Computed values

As measured, Ba2Ge (Pnma) has a volume of 38.42 Å³/atom (diffraction). At the PBE level, Ba₂Ge (space group Fm3̄m, #225) shows an atomic volume of 43 A^3/atom. At the r²SCAN level, BaAlF5 (space group P212121) shows a formation energy from the elements of -4.1 eV atom⁻¹.